According to RPA on RPBE's orbitals, for r2SCAN's lowest face, TiMoC<sub>2</sub> [R-3m] has a surface energy by the RPA of 1.77 J/m². According to HSE, Zn(BF4)F [C2/c] has a calculated band gap of 7.84 eV. At the HSE06 with spin-orbit coupling level, LaAlTeO<sub>6</sub> [P312] shows a calculated band gap of 5.46 eV. According to r²SCAN, orthorhombic CuMgO2 [Cmme] has a volume of 9.4 Å³ per atom. According to HSE06 with spin-orbit coupling, Pb<sub>5</sub>Bi<sub>4</sub> [C2/m] has a calculated band gap of 0.00 eV. At the the study of adsorption in HSE06+D4 (starting from r2SCAN's structures) level, a (100)-oriented InGa<sub>2</sub>AlO<sub>6</sub> surface [P-1] (slab: large) shows an adsorption energy of OH by HSE06+D4 of 2.25 eV. At the r²SCAN level, Cu<sub>4</sub>HfTe<sub>4</sub> [I-42m] shows a volume of 24.7 Å³ per atom. According to r²SCAN, Ti<sub>2</sub>RuAl [P4/mmm] has a density of 6.14 g/cm³, an energy above competing phases of 92 meV/atom, a cohesive energy of 5.36 eV/atom and a states at Fermi level of 0.69 per eV per atom. At the r2SCAN+rVV10 level, CsNa<sub>6</sub>Au<sub>2</sub> [R-3m] shows a bulk modulus of 12 GPa. At the r²SCAN level, Tm<sub>3</sub>RuZn<sub>2</sub> [P4/mmm] (remark: 4f moments left out) shows a net moment of 0.00 μB per atom. At the r²SCAN level, BaRhBi [Pnma] shows an energy of formation of -0.57 eV per atom. At the r²SCAN level, CrB-type PrNi shows a volume of 22.3 Å³ per atom. Experiment gives PrNi (Cmcm) a volume of 22.06 Å³/atom (diffraction).